r2SCAN run on B4Mn2Nb (space group Immm, No. 71) finished: modulus of elasticity in shear = 212 GPa, modulus of elasticity = 497 GPa
r2SCAN run on Ir5Sn7 (space group I4mm, No. 107) finished: modulus of elasticity in shear = 68 GPa, modulus of elasticity = 179 GPa
r2SCAN run on BLa2Rh6 (space group Fm-3m, No. 225) finished: modulus of elasticity in shear = 60 GPa, modulus of elasticity = 160 GPa
r2SCAN run on AuMg4Rh3 (space group I4/mmm, No. 139) finished: modulus of elasticity in shear = 60 GPa, modulus of elasticity = 155 GPa
r2SCAN+rVV10 run on La2C2F (space group C2/m) finished: modulus of elasticity in shear = 36 GPa, modulus of elasticity = 92 GPa
r2SCAN+rVV10 run on CaP2Sr (space group P-62m, No. 189) finished: modulus of elasticity in shear = 34 GPa, modulus of elasticity = 84 GPa
r2SCAN run on Ni2W (space group Immm, No. 71) finished: modulus of elasticity in shear = 113 GPa, modulus of elasticity = 297 GPa
r2SCAN+U run on Li4Ni3O16Sb2Sn3 (space group Cm, No. 8) finished: modulus of elasticity in shear = 73 GPa, modulus of elasticity = 185 GPa
r2SCAN+U+rVV10 run on orthorhombic CuGeO3 finished: modulus of elasticity in shear = 35 GPa, modulus of elasticity = 89 GPa
r2SCAN run on Au2BrRb3 (space group P4/mmm, No. 123) finished: modulus of elasticity in shear = 10 GPa, modulus of elasticity = 24 GPa
PBEsol run on CsCl-type TbZn finished: modulus of elasticity in shear = 30 GPa, modulus of elasticity = 77.3 GPa
r2SCAN+rVV10 run on Ba3S7Zr2 (space group I4/mmm, No. 139) finished: modulus of elasticity in shear = 35 GPa, modulus of elasticity = 88 GPa [experiment: Ba3S7Zr2 (P42/mnm): Young's modulus 69 GPa (nanoindentation of a single crystal)]
r2SCAN+rVV10 run on Bi2GeIn2 (space group C2/m, No. 12) finished: modulus of elasticity in shear = 10 GPa, modulus of elasticity = 27 GPa
r2SCAN run on Ag6Al (space group C2/m, No. 12) finished: modulus of elasticity in shear = 29 GPa, modulus of elasticity = 79 GPa
r2SCAN run on thortveitite (O7Sc2Si2) finished: modulus of elasticity in shear = 78 GPa, modulus of elasticity = 204 GPa [experiment: Young's modulus 229 GPa (beta (type C), ceramic, 300 K, nanoindentation)]
r2SCAN+rVV10 run on AsSe2 (space group C2, No. 5) finished: modulus of elasticity in shear = 9 GPa, modulus of elasticity = 24 GPa
r2SCAN run on B8Mn3Mo3 (space group Pmm2, No. 25) finished: modulus of elasticity in shear = 197 GPa, modulus of elasticity = 475 GPa
r2SCAN+U run on Na2Ni3O5 (space group P-1, No. 2) finished: modulus of elasticity in shear = 91 GPa, modulus of elasticity = 225 GPa
r2SCAN run on Al2O12Se3 (space group R-3, No. 148) finished: modulus of elasticity in shear = 43 GPa, modulus of elasticity = 103 GPa
r2SCAN+rVV10 run on stannite CuGaS4Zn2 finished: modulus of elasticity in shear = 37 GPa, modulus of elasticity = 97 GPa
r2SCAN run on Zr6Co16Ge7 (space group Fm-3m) finished: modulus of elasticity in shear = 102 GPa, modulus of elasticity = 256 GPa
PBEsol run on Co4Fe3Ga (space group P4/mmm, No. 123) finished: modulus of elasticity in shear = 102 GPa, modulus of elasticity = 264 GPa
r2SCAN+rVV10 run on Gd(C6H4O3N)(SO4)·2H2O (space group P-1, No. 2) finished: modulus of elasticity in shear = 11 GPa, modulus of elasticity = 29 GPa
r2SCAN+rVV10 run on MgSe2Zn (space group P-4m2, No. 115) finished: modulus of elasticity in shear = 22 GPa, modulus of elasticity = 58.1 GPa